Simulation summary

Q: What does GW (G0W0@PBE) give for cubic perovskite RbZnF3 (Pm-3m, No. 221) (+0.5% biaxial strain in the (111) plane)?
A: The theoretical band gap Eg is 6.8 eV.

Task: estimate the HSE03 result for TaCr2MoCN3 (P3m1).
Answer: theoretical band gap Eg 0.0 eV

When NiCl2 (R-3m) is measured, the band gap is 4.7 eV (single crystal, 100 K, photoconductivity).
Q: What does LDA give for CdCl2-type NiCl2 (R-3m)?
A: The theoretical band gap Eg is 0.4 eV.

In the lab, TiSe2 (P-3m1) shows a band gap of 0.07 eV (1T, normal state (1x1x1), 300 K, earlier equilibrium experiments).
Task: estimate the HSE06 result for 1T-TiSe2.
Answer: theoretical band gap Eg 0.0 eV

Task: estimate the HSE06 result for BAl2N3 (P63mc, No. 186).
Answer: theoretical band gap Eg 5.6 eV

Task: estimate the revPBE result for NaAuCl2 (Amm2, No. 38) (remark: doubtful: it relaxed to a cell whose proportions differ from the given one's by over 8%).
Answer: theoretical band gap Eg 0.6 eV

Q: What does LDA give for AsTe (Fm-3m, No. 225) (-1% biaxial strain in the (001) plane)?
A: The theoretical band gap Eg is 0.0 eV.

As measured, unstrained HfO2 (monoclinic, P21/c) has a band gap of 5.7 eV.
Task: estimate the HSE06@PBE result for HfO2 (Pca21) (-2.4% uniaxial strain along [010], other dimensions held).
Answer: theoretical band gap Eg 6.4 eV

Task: estimate the PBE0 result for ordered Ge0.5Si0.5O2 (P-6m2, No. 187) (at 4 GPa).
Answer: theoretical band gap Eg 7.3 eV

Q: What does HSE06@PBE give for GeSi2O6 (C222) (-1% biaxial strain in the (001) plane)?
A: The theoretical band gap Eg is 6.4 eV.

Task: estimate the PBEsol result for half-Heusler HfPtGe.
Answer: theoretical band gap Eg 1.2 eV

Task: estimate the PBE result for PbAs (P-6m2).
Answer: theoretical band gap Eg 0.0 eV

Task: estimate the r²SCAN result for TiMoCN (P3m1, No. 156) (on the lattice of ZrMoCN).
Answer: theoretical band gap Eg 0.0 eV

Q: What does SCAN give for SnTi3CGe3 (Cm, No. 8)?
A: The theoretical band gap Eg is 0.0 eV.

Q: What does r²SCAN give for Co3NiSi4 (R3, No. 146) (at 3 GPa)?
A: The theoretical band gap Eg is 0.0 eV.

Experiment gives GaN (P63mc) a band gap of 3.39 eV (2H, direct).
Q: What does B3LYP give for wurtzite GaN (P63mc)?
A: The theoretical band gap Eg is 3.4 eV.

Q: What does LDA (VWN) give for Pb6S5Se (C2/m, No. 12) (at 1 GPa)?
A: The theoretical band gap Eg is 0.2 eV.

In experiments on Si0.5Ge0.5 (alloy, amorphous), the optical gap is 1.43 eV (film, hydrogenated a-Si,Ge:H, about 50 at.% Ge, magnetron sputtered, Tauc plot).
Task: estimate the HSE06 result for wurtzite Si0.5Ge0.5 (at 2 GPa).
Answer: theoretical band gap Eg 1.0 eV

Task: estimate the LDA result for AlBN2 (P-6m2, No. 187).
Answer: theoretical band gap Eg 1.7 eV

Task: estimate the PBE result for Ga2AlPAs2 (Imm2, No. 44).
Answer: theoretical band gap Eg 1.1 eV

Q: What does LDA give for NaInSe2 (R-3m, No. 166)?
A: The theoretical band gap Eg is 0.9 eV.

Q: What does rev-vdW-DF2 give for Mo4Se3Te5 (Pm) (at 8 GPa)?
A: The theoretical band gap Eg is 0.0 eV.

Task: estimate the LDA result for YSi2NbO8 (I-4m2, No. 119).
Answer: theoretical band gap Eg 2.6 eV

Q: What does PBEsol give for CdAs2O6 (P-31m, No. 162) (+0.75% biaxial strain in the (0001) plane)?
A: The theoretical band gap Eg is 2.0 eV.